Ba2OsAlS6 in Fm-3m
functional: r2SCAN meta-GGA
Poisson's ratio (Hill): 0.312
longitudinal sound velocity vl (polycrystalline): 4.992 km s⁻¹
polycrystalline transverse sound velocity: 2.611 km s⁻¹
Debye temperature from elastic constants: 312.4 K

Al2TaNbO8 in Imm2, #44, on the lattice of Cr2TaNbO8
functional: DFT (PBEsol)
avg. NN distance rNN: 1.916 Å
mean Al-site bond distance (CN = 6): 1.959 Å

ZnGeSi2N4 in I-4, #82, at 8 GPa
functional: r2SCAN meta-GGA
calculated energy gap: 0.00 eV

Mn3SnN in R-3m
functional: DFT (PBE)
DOS near EF (about ±0.4 eV): 0.686 states/eV per atom
maximum spin magnetic moment on a single atom: 2.306 μ_B
lab value: Mn3SnN (T1 tetragonal (c/a > 1)): ordered moment = 3.5 μB (for Mn, Mn(III) site, approximate, preliminary data, neutron diffraction)

Mn2PdSSe2 in P3m1, #156, on the lattice of Mn2NiSSe2
functional: DFT-LDA
net magnetic moment μ: 1.22 μB/atom

Ga2AlN3 in P63mc
functional: r2SCAN meta-GGA
calculated energy gap: 2.77 eV
lab value: Ga2AlN3 (alloy, P63mc): band gap = 4.09 eV (film, photoluminescence peak)

WReSe2Te2 in P3m1
functional: rev-vdW-DF2
E_form: -0.07 eV per atom

Sr3PbTi2O9 in P4/mmm, #123
functional: DFT (PBE)
density: 5.876 g/cc
avg. NN distance rNN: 2.148 Å
a-axis lattice constant: 4.064 Å
lattice constant c: 12.14 Å
mean Pb-site bond distance (CN = 6): 2.091 Å

PtPdSi4 in R-3m
functional: DFT (PBE)
DOS near EF (about ±0.2 eV): 0.460 states/eV per atom

TiVO4 in Cmmm, -3% uniaxial strain along [001]
functional: DFT (PBE)
net magnetic moment μ: 0.17 μB/atom

MgNi3B2 in P6_422, #181
functional: DFT (PBE)
E_form: -0.39 eV per atom

InB5As2Sb4 in P3m1, #156
functional: HSE06 hybrid DFT
calculated energy gap: 0.00 eV